Computed values

[DFT-r2SCAN] Li2Hf(CN2)3 (R-3c): highest Γ-point phonon frequency without LO–TO splitting = 2288 cm^-1, dominant Raman peak position (120–400 cm⁻¹ window) = 283 cm^-1, absolute Raman efficiency of the dominant line in the 120–400 cm⁻¹ window = 511.5 10⁻⁹ per cm and steradian, combined scattering efficiency of all Raman peaks from 120 to 400 cm⁻¹ (longitudinal optical phonons omitted) = 926.8 10⁻⁹ per cm and steradian, peak area of the strongest Raman mode in the 120–400 cm⁻¹ region normalized to the area of the entire spectrum = 30 %
[DFT-r2SCAN] KInMo2O8 (potassium indium molybdenum oxide) (P-3m1): highest Γ-point phonon frequency without LO–TO splitting = 984 cm^-1, dominant Raman peak position (120–400 cm⁻¹ window) = 319 cm^-1, absolute Raman efficiency of the dominant line in the 120–400 cm⁻¹ window = 112.3 10⁻⁹ per cm and steradian, combined scattering efficiency of all Raman peaks from 120 to 400 cm⁻¹ (longitudinal optical phonons omitted) = 274.2 10⁻⁹ per cm and steradian, peak area of the strongest Raman mode in the 120–400 cm⁻¹ region normalized to the area of the entire spectrum = 23 %
[DFT-r2SCAN] LiBaCu2Sb2 (lithium barium copper antimonide) (P-3m1): highest Γ-point phonon frequency without LO–TO splitting = 287 cm^-1, frequency of the lowest-lying optical mode = 52 cm^-1, frequency of Ba vibrating in phase with its periodic images = 79 cm^-1
[r2SCAN+D4] LaAgSeCl2 (Cmcm): highest Γ-point phonon frequency without LO–TO splitting = 244 cm^-1, area of the most intense Raman band as a percentage of the total spectral area = 26 %
[DFT-r2SCAN] Si2S3 (P-31m): highest Γ-point phonon frequency without LO–TO splitting = 589 cm^-1, dominant Raman peak position (120–400 cm⁻¹ window) = 259 cm^-1, absolute Raman efficiency of the dominant line in the 120–400 cm⁻¹ window = 657.2 10⁻⁹ per cm and steradian, combined scattering efficiency of all Raman peaks from 120 to 400 cm⁻¹ (longitudinal optical phonons omitted) = 1363.4 10⁻⁹ per cm and steradian, peak area of the strongest Raman mode in the 120–400 cm⁻¹ region normalized to the area of the entire spectrum = 40 %
[DFT-r2SCAN] ε-HfH2: highest Γ-point phonon frequency without LO–TO splitting = 1414 cm^-1, frequency of the lowest-lying optical mode = 1023 cm^-1, frequency of H vibrating in phase with its periodic images = 1192 cm^-1
[DFT-r2SCAN] intermetallic La2RhIn8 (P4/mmm): highest Γ-point phonon frequency without LO–TO splitting = 174 cm^-1, frequency of the lowest-lying optical mode = 50 cm^-1, frequency of La vibrating in phase with its periodic images = 119 cm^-1
[r2SCAN+rVV10] SnClF (P21/m): highest Γ-point phonon frequency without LO–TO splitting = 333 cm^-1, dominant Raman peak position (120–400 cm⁻¹ window) = 259 cm^-1, absolute Raman efficiency of the dominant line in the 120–400 cm⁻¹ window = 847.6 10⁻⁹ per cm and steradian, combined scattering efficiency of all Raman peaks from 120 to 400 cm⁻¹ (longitudinal optical phonons omitted) = 1311.2 10⁻⁹ per cm and steradian, peak area of the strongest Raman mode in the 120–400 cm⁻¹ region normalized to the area of the entire spectrum = 61 %
[DFT-r2SCAN] RbGeCl3 (P21/m): highest Γ-point phonon frequency without LO–TO splitting = 324 cm^-1, dominant Raman peak position (120–400 cm⁻¹ window) = 252 cm^-1, absolute Raman efficiency of the dominant line in the 120–400 cm⁻¹ window = 331.3 10⁻⁹ per cm and steradian, combined scattering efficiency of all Raman peaks from 120 to 400 cm⁻¹ (longitudinal optical phonons omitted) = 709.3 10⁻⁹ per cm and steradian, peak area of the strongest Raman mode in the 120–400 cm⁻¹ region normalized to the area of the entire spectrum = 43 %
[DFT-r2SCAN] KCO3 (P-1): highest Γ-point phonon frequency without LO–TO splitting = 1753 cm^-1, dominant Raman peak position (700–1400 cm⁻¹ window) = 838 cm^-1, absolute Raman efficiency of the dominant line in the 700–1400 cm⁻¹ window = 199.4 10⁻⁹ per cm and steradian, combined scattering efficiency of all Raman peaks from 700 to 1400 cm⁻¹ (longitudinal optical phonons omitted) = 388.3 10⁻⁹ per cm and steradian, peak area of the strongest Raman mode in the 700–1400 cm⁻¹ region normalized to the area of the entire spectrum = 33 %
[DFT-r2SCAN] Mg2V2O7 (magnesium vanadium oxide) (C2/m): highest Γ-point phonon frequency without LO–TO splitting = 932 cm^-1, dominant Raman peak position (120–400 cm⁻¹ window) = 325 cm^-1, absolute Raman efficiency of the dominant line in the 120–400 cm⁻¹ window = 219.3 10⁻⁹ per cm and steradian, combined scattering efficiency of all Raman peaks from 120 to 400 cm⁻¹ (longitudinal optical phonons omitted) = 712.8 10⁻⁹ per cm and steradian, peak area of the strongest Raman mode in the 120–400 cm⁻¹ region normalized to the area of the entire spectrum = 12 %
[r2SCAN+rVV10] Sn2(BF4)Cl3 (P31m): highest Γ-point phonon frequency without LO–TO splitting = 1138 cm^-1, dominant Raman peak position (120–400 cm⁻¹ window) = 239 cm^-1, absolute Raman efficiency of the dominant line in the 120–400 cm⁻¹ window = 282.6 10⁻⁹ per cm and steradian, combined scattering efficiency of all Raman peaks from 120 to 400 cm⁻¹ (longitudinal optical phonons omitted) = 485.0 10⁻⁹ per cm and steradian, peak area of the strongest Raman mode in the 120–400 cm⁻¹ region normalized to the area of the entire spectrum = 38 %
[r2SCAN+rVV10] HgBr2 (mercury bromide) (P42/mnm): highest Γ-point phonon frequency without LO–TO splitting = 247 cm^-1, ν (strongest Raman line) = 183 cm^-1, scattering efficiency S of the strongest band at Raman shifts above 50 cm⁻¹ = 4541.2 10⁻⁹ per cm and steradian, differential Raman cross-section per unit volume summed over all non-LO lines above 50 cm⁻¹ = 7513.2 10⁻⁹ per cm and steradian, area fraction of the most intense Raman band among all bands above 50 cm⁻¹ (excluding longitudinal modes) = 60 %
[DFT-r2SCAN] SrPt2As2 (strontium platinum arsenide) (P21/c): highest Γ-point phonon frequency without LO–TO splitting = 225 cm^-1, frequency of the lowest-lying optical mode = 35 cm^-1, frequency of Sr vibrating in phase with its periodic images = 117 cm^-1
[DFT-r2SCAN] PbSeF6 (R-3): highest Γ-point phonon frequency without LO–TO splitting = 544 cm^-1
[DFT-r2SCAN] NaBa2TcH6 (sodium barium technetium hydride) (P-3m1): highest Γ-point phonon frequency without LO–TO splitting = 1498 cm^-1, position of the strongest IR band = 1214 cm^-1, IR intensity ratio I_max/ΣI = 60 %, integrated molar absorption coefficient of the strongest IR line = 4372 km/mol per formula unit, ΣI_IR/V (all modes) = 46.55 km/mol per Å³
[DFT-r2SCAN] YTiNbO6 (Cm): highest Γ-point phonon frequency without LO–TO splitting = 816 cm^-1, dominant Raman peak position (120–400 cm⁻¹ window) = 156 cm^-1, absolute Raman efficiency of the dominant line in the 120–400 cm⁻¹ window = 330.9 10⁻⁹ per cm and steradian, combined scattering efficiency of all Raman peaks from 120 to 400 cm⁻¹ (longitudinal optical phonons omitted) = 983.0 10⁻⁹ per cm and steradian, peak area of the strongest Raman mode in the 120–400 cm⁻¹ region normalized to the area of the entire spectrum = 18 %
[DFT-r2SCAN] ordered Sr0.5Ca0.5H (R-3m): highest Γ-point phonon frequency without LO–TO splitting = 699 cm^-1, frequency of the lowest-lying optical mode = -183 cm^-1
[DFT-r2SCAN] CaCdTi2O6 (calcium cadmium titanium oxide) (R3): highest Γ-point phonon frequency without LO–TO splitting = 812 cm^-1, dominant Raman peak position (120–400 cm⁻¹ window) = 265 cm^-1, absolute Raman efficiency of the dominant line in the 120–400 cm⁻¹ window = 1887.1 10⁻⁹ per cm and steradian, combined scattering efficiency of all Raman peaks from 120 to 400 cm⁻¹ (longitudinal optical phonons omitted) = 4525.4 10⁻⁹ per cm and steradian, peak area of the strongest Raman mode in the 120–400 cm⁻¹ region normalized to the area of the entire spectrum = 29 %
[DFT-r2SCAN] LiLaTi2O6 (lithium lanthanum titanium oxide) (C2/m): highest Γ-point phonon frequency without LO–TO splitting = 680 cm^-1, dominant Raman peak position (120–400 cm⁻¹ window) = 398 cm^-1, absolute Raman efficiency of the dominant line in the 120–400 cm⁻¹ window = 155.4 10⁻⁹ per cm and steradian, combined scattering efficiency of all Raman peaks from 120 to 400 cm⁻¹ (longitudinal optical phonons omitted) = 246.8 10⁻⁹ per cm and steradian, peak area of the strongest Raman mode in the 120–400 cm⁻¹ region normalized to the area of the entire spectrum = 12 %
[DFT-r2SCAN] intermetallic LaY2Ni2 (Cmmm): highest Γ-point phonon frequency without LO–TO splitting = 163 cm^-1, frequency of the lowest-lying optical mode = 58 cm^-1, frequency of La vibrating in phase with its periodic images = 74 cm^-1
[DFT-r2SCAN] Lu3YMg2B4 (P-3m1): highest Γ-point phonon frequency without LO–TO splitting = 727 cm^-1, frequency of the lowest-lying optical mode = 20 cm^-1, frequency of Y vibrating in phase with its periodic images = 67 cm^-1
[DFT-r2SCAN] HfZrO4 (P-4m2): highest Γ-point phonon frequency without LO–TO splitting = 660 cm^-1, dominant Raman peak position (120–400 cm⁻¹ window) = 307 cm^-1, absolute Raman efficiency of the dominant line in the 120–400 cm⁻¹ window = 296.4 10⁻⁹ per cm and steradian, combined scattering efficiency of all Raman peaks from 120 to 400 cm⁻¹ (longitudinal optical phonons omitted) = 368.5 10⁻⁹ per cm and steradian, peak area of the strongest Raman mode in the 120–400 cm⁻¹ region normalized to the area of the entire spectrum = 53 %
[r2SCAN+rVV10] HgPO3Br (P21): highest Γ-point phonon frequency without LO–TO splitting = 1243 cm^-1, dominant Raman peak position (120–400 cm⁻¹ window) = 224 cm^-1, absolute Raman efficiency of the dominant line in the 120–400 cm⁻¹ window = 484.3 10⁻⁹ per cm and steradian, combined scattering efficiency of all Raman peaks from 120 to 400 cm⁻¹ (longitudinal optical phonons omitted) = 746.2 10⁻⁹ per cm and steradian, peak area of the strongest Raman mode in the 120–400 cm⁻¹ region normalized to the area of the entire spectrum = 30 %
[DFT-r2SCAN] PbF2 (Fm-3m): highest Γ-point phonon frequency without LO–TO splitting = 250 cm^-1, dominant Raman peak position (120–400 cm⁻¹ window) = 250 cm^-1, absolute Raman efficiency of the dominant line in the 120–400 cm⁻¹ window = 77.6 10⁻⁹ per cm and steradian, combined scattering efficiency of all Raman peaks from 120 to 400 cm⁻¹ (longitudinal optical phonons omitted) = 77.6 10⁻⁹ per cm and steradian, peak area of the strongest Raman mode in the 120–400 cm⁻¹ region normalized to the area of the entire spectrum = 100 %; vs observed: highest zone-centre phonon 257 cm⁻¹ (300 K, Raman scattering)
[DFT-r2SCAN] YTiO3Cl (C2/m): highest Γ-point phonon frequency without LO–TO splitting = 773 cm^-1, dominant Raman peak position (120–400 cm⁻¹ window) = 142 cm^-1, absolute Raman efficiency of the dominant line in the 120–400 cm⁻¹ window = 759.7 10⁻⁹ per cm and steradian, combined scattering efficiency of all Raman peaks from 120 to 400 cm⁻¹ (longitudinal optical phonons omitted) = 1589.1 10⁻⁹ per cm and steradian, peak area of the strongest Raman mode in the 120–400 cm⁻¹ region normalized to the area of the entire spectrum = 36 %
[DFT-r2SCAN] CsRb(N3)2 (P4/mbm): highest Γ-point phonon frequency without LO–TO splitting = 2105 cm^-1, dominant Raman peak position (120–400 cm⁻¹ window) = 153 cm^-1, absolute Raman efficiency of the dominant line in the 120–400 cm⁻¹ window = 471.7 10⁻⁹ per cm and steradian, combined scattering efficiency of all Raman peaks from 120 to 400 cm⁻¹ (longitudinal optical phonons omitted) = 803.6 10⁻⁹ per cm and steradian, peak area of the strongest Raman mode in the 120–400 cm⁻¹ region normalized to the area of the entire spectrum = 42 %
[r2SCAN+rVV10] TiO(SO4) (P4/n): highest Γ-point phonon frequency without LO–TO splitting = 1190 cm^-1, absolute Raman efficiency of the dominant line in the 120–400 cm⁻¹ window = 158.3 10⁻⁹ per cm and steradian, combined scattering efficiency of all Raman peaks from 120 to 400 cm⁻¹ (longitudinal optical phonons omitted) = 351.5 10⁻⁹ per cm and steradian, peak area of the strongest Raman mode in the 120–400 cm⁻¹ region normalized to the area of the entire spectrum = 6 %
[DFT-r2SCAN] CaTh(AsO4)2 (I-4m2): highest Γ-point phonon frequency without LO–TO splitting = 887 cm^-1, dominant Raman peak position (700–1400 cm⁻¹ window) = 887 cm^-1, absolute Raman efficiency of the dominant line in the 700–1400 cm⁻¹ window = 123.9 10⁻⁹ per cm and steradian, combined scattering efficiency of all Raman peaks from 700 to 1400 cm⁻¹ (longitudinal optical phonons omitted) = 317.4 10⁻⁹ per cm and steradian, peak area of the strongest Raman mode in the 700–1400 cm⁻¹ region normalized to the area of the entire spectrum = 28 %
[DFT-r2SCAN] K2CN2 (C2/m): highest Γ-point phonon frequency without LO–TO splitting = 2012 cm^-1, dominant Raman peak position (120–400 cm⁻¹ window) = 180 cm^-1, absolute Raman efficiency of the dominant line in the 120–400 cm⁻¹ window = 112.2 10⁻⁹ per cm and steradian, combined scattering efficiency of all Raman peaks from 120 to 400 cm⁻¹ (longitudinal optical phonons omitted) = 227.1 10⁻⁹ per cm and steradian, peak area of the strongest Raman mode in the 120–400 cm⁻¹ region normalized to the area of the entire spectrum = 27 %
[DFT-r2SCAN] KRh2P2 (potassium rhodium phosphide) (I4/mmm): highest Γ-point phonon frequency without LO–TO splitting = 395 cm^-1, frequency of the lowest-lying optical mode = 97 cm^-1, frequency of K vibrating in phase with its periodic images = 103 cm^-1
[DFT-r2SCAN] monoclinic BaCO3: highest Γ-point phonon frequency without LO–TO splitting = 1441 cm^-1, dominant Raman peak position (120–400 cm⁻¹ window) = 226 cm^-1, absolute Raman efficiency of the dominant line in the 120–400 cm⁻¹ window = 31.9 10⁻⁹ per cm and steradian, combined scattering efficiency of all Raman peaks from 120 to 400 cm⁻¹ (longitudinal optical phonons omitted) = 112.1 10⁻⁹ per cm and steradian, peak area of the strongest Raman mode in the 120–400 cm⁻¹ region normalized to the area of the entire spectrum = 18 %; vs observed: BaCO3 (Pnma): highest zone-centre phonon 1520 cm⁻¹ (unpolarised Raman)